Computed values

When an isolated sheet of SrBiO2F is calculated with DFT-LDA, the ionization energy is 5.03 eV.

When trigonal GaAl2N3 in No. 156 (+4.5% [11-20]/[1-100] shear strain) is calculated with DFT (PBEsol), the mean distance to the closest neighbouring atom is 1.894 Å, the shortest N–neighbor distance in the first coordination shell is 1.887 Å and the longest N–X distance (X = first-shell neighbor) is 1.955 Å.

We ran DFT (PBE) on tetragonal SnGeSi6 in No. 111 ([110] axis strained by +2.25%, remaining dimensions unchanged) and found that its lowest optical-branch frequency at the BZ center (negative for an imaginary mode) is 85.97 1/cm.

When Cs2PbSnI6 in P4/m (-2.4% biaxial strain in the (001) plane) is calculated with PET-OMat-S (machine-learned potential), the E_strain is 5.220 meV atom⁻¹ and the mean in-plane normal stress in the tension-positive convention is -0.743 GPa.

When NiAg2In in P3m1 is calculated with DFT-LDA, the computed band gap is 0.00 eV.

When trigonal MnFe2 in No. 164 is calculated with MACE-MPA-0 (machine-learned potential), the atomic volume is 11.1 Å^3/atom.

We ran CHGNet 0.3.0 (machine-learned potential) on tetragonal titanium in No. 139 and found that its atomic volume is 17.5 Å^3/atom. Experiment gives Ti (P63/mmc) a volume of 17.64 Å³/atom (diffraction).

When trigonal Al2PSb in No. 156 is calculated with DFT (PBEsol), the Debye temperature ΘD from the average sound velocity is 357.4 K.

We ran HSE06@PBE on monoclinic LuInTa2O8 in No. 3 (biaxially strained by -1.5% in the (001) plane) and found that its computed lowest direct bandgap is 5.722 eV.

When cubic Ta2MoGa in No. 225 (same cell size and shape as Ta2MoHg) is calculated with DFT-LDA, the density of states at the Fermi level is 1.498 states/eV per atom.

When orthorhombic MgZn3O4 in No. 38 (+1% strain applied along the [100] axis) is calculated with DFT (PBEsol), the atomic volume is 12.4 Å^3/atom.

When monoclinic ZrTiI8 in No. 5 (biaxially strained by -1% in the (100) plane) is calculated with SevenNet-l3i5+D3(BJ) (machine-learned potential), the E_strain is 0.793 meV atom⁻¹ and the mean in-plane normal stress in the tension-positive convention is -0.351 GPa.

When NiFe in R-3m (+1% biaxial strain in the (0001) plane) is calculated with PET-OMat-S (machine-learned potential), the atomic volume is 11.4 Å^3/atom. Measurements on unstrained NiFe (P4/mmm) find a volume of 11.49 Å³/atom (diffraction).

We ran GLLB-SC on cubic perovskite BTO (+0.5% strain applied along the [110] axis) (remark: doubtful) and found that its hole eff. mass (directional harmonic avg.) is 1.360 mₑ.

When cubic zirconium monoxide is calculated with DFT (PBEsol) (remark: doubtful), the density of states within about 0.2 eV of the Fermi energy is 0.438 states/eV per atom.

When monoclinic Al4P2AsSb in No. 8 is calculated with r2SCAN meta-GGA, the computed lowest direct bandgap is 1.192 eV.

We ran GFN1-xTB (tight binding) on hexagonal silicon carbide in No. 187 and found that its Voigt–Reuss–Hill shear modulus is 34.85 GPa, its isotropic Young's modulus in the Voigt–Reuss–Hill (VRH) scheme is 91.14 GPa, its single-crystal elastic constant C11 is 426.9 GPa, its single-crystal elastic constant C12 is 191.9 GPa and its single-crystal elastic constant C13 is 4.26 GPa. As measured, SiC (hexagonal (α)) has a shear modulus of 192 GPa (ceramic, 293 K, high purity, hot-pressed powder). As measured, SiC (phase not stated) has a Young's modulus of 480 GPa.

When B1 silver(I) bromide (relaxed from the rocksalt structure) is calculated with r2SCAN meta-GGA, the formation enthalpy is -0.55 eV/atom. As measured, AgBr (Fm-3m) has a formation enthalpy of -100 kJ/mol, or -0.518 eV/atom (298 K).

When Sr2AuGaO4 in P4/mmm is calculated with DFT (PBE), the atomic volume is 15.2 Å^3/atom.

When Ba2ZrPbO6 in P4/mmm (P4/mmm order with 33% unlike pairs) is calculated with DFT (PBE), the D_calc is 7.047 g/cm³ and the mean distance to the closest neighbouring atom is 2.301 Å.

We ran PBE+D3 on tetragonal Bi4Sb in No. 139 and found that its formation enthalpy is 0.18 eV/atom.

When orthorhombic HfTi3O8 in No. 21 (biaxially strained by -3% in the (001) plane) is calculated with GLLB-SC (remark: doubtful), the hole eff. mass (directional harmonic avg.) is 3.055 mₑ.

When tetragonal PdPt in No. 123 (same cell size and shape as PdNi) is calculated with EAM (force field), the single-crystal elastic constant C44 is 141.3 GPa, the VRH Poisson's ratio is 0.403, the longitudinal wave velocity of the polycrystalline aggregate is 5.286 km/s, the transverse elastic wave velocity in the polycrystal is 2.130 km/s and the Debye temperature ΘD from the average sound velocity is 304.4 K.

We ran HSE06 hybrid DFT on an isolated sheet of ScFeCl6 (biaxial strain ε∥ = -1%) and found that its magnetic moment is 0.62 μB per atom.